formula  space group  case  functional  remark  result  lab value
Cs4CdZnSn2  C2/m  on the lattice of Rb4CdZnSn2  HSE06 hybrid DFT  -  calculated smallest direct gap 0.508 eV  -
Ba2AuN  R3m  -  DFT (PBEsol)  -  calculated smallest direct gap 0.890 eV  -
Cs3K2AuBi2  R-3m  +5.4% shear strain between [0001] and [11-20]  GLLB-SC  -  calculated smallest direct gap 2.077 eV  -
BaSrZn4O6  C2/m  -  GW (G0W0@HSE06)  -  calculated smallest direct gap 3.397 eV  -
CuNCO  P2_1/m  +0.75% biaxial strain in the (001) plane  HSE06+D3  -  calculated smallest direct gap 4.665 eV; hole mass (harmonic mean over directions) 1.698 m_e; energy relative to the unstrained cell -0.049 meV/atom; mean in-plane stress, positive in tension 0.135 GPa  -
In2GaBNP3  P1  -  HSE06 hybrid DFT  -  calculated smallest direct gap 0.779 eV  -
Cu2HgSiS3Se  Cm  -  M11  -  calculated smallest direct gap 5.826 eV  -
CaK2Se2  P-3m1  -  WC  -  calculated smallest direct gap 2.148 eV  -
Ba2AgLiTe2F2  P-4m2  -  HSE06 hybrid DFT  -  calculated smallest direct gap 2.929 eV; median energy of the optical transitions 5.826 eV  -
ordered GaTe0.5Se0.5  P-3m1  -  r2SCAN+D3(BJ)  -  calculated smallest direct gap 0.591 eV  GaTe0.5Se0.5 (alloy, monoclinic, C2/m): band gap = 1.8 eV (nanostructure, photoluminescence)
GeSi2  P-3m1  -  DFT-LDA  doubtful: the gap is so narrow that the bands may be crossed or inverted  calculated smallest direct gap 0.380 eV  -
C6H10O6  C2  at 6 GPa  HSE06+D3(BJ)  -  calculated smallest direct gap 5.824 eV; hole mass (harmonic mean over directions) 1.850 m_e  -
GeSiC2  R3m  -  DFT-LDA  -  calculated smallest direct gap 1.973 eV  -
rhombohedral KNbO3  -  -4.5% biaxial strain in the (11-20) plane, other dimensions held  SCAN+rVV10  -  calculated smallest direct gap 3.203 eV  -
SrO2  Pnma  +1.5% biaxial strain in the (010) plane  r2SCAN meta-GGA  -  calculated smallest direct gap 3.215 eV  -
GaBr2  C2/m  at 1.5 GPa  DFT-LDA  -  calculated smallest direct gap 2.098 eV  -
CTe2  R-3c  -  SCAN+rVV10  -  calculated smallest direct gap 1.282 eV  -
ordered Ga0.25Sc0.75N  Imm2  -  r2SCAN meta-GGA  -  calculated smallest direct gap 1.696 eV  -
BaZnBiH  P3m1  -  r2SCAN meta-GGA  -  calculated smallest direct gap 0.696 eV  -
Bi2Sb4SeTe8  P3m1  -  HSE06+D3  -  calculated smallest direct gap 0.485 eV  -
Ag6AsPO8  R3  -4.5% biaxial strain in the (10-10) plane  LC-ωPBE  doubtful: the cells may differ in a second way, such as a distortion that only some of them made, so their differences needn't come from the stated change  calculated smallest direct gap 7.125 eV  -
PdAs2F12  P-1  -  HSE06 hybrid DFT  -  calculated smallest direct gap 2.848 eV  -
LaInS2  R-3m  +3% biaxial strain in the (0001) plane  GW (G0W0@PBEsol)  -  calculated smallest direct gap 2.392 eV  -
Ga2InB3N6  P-62m  -  SOGGA  -  calculated smallest direct gap 0.772 eV  -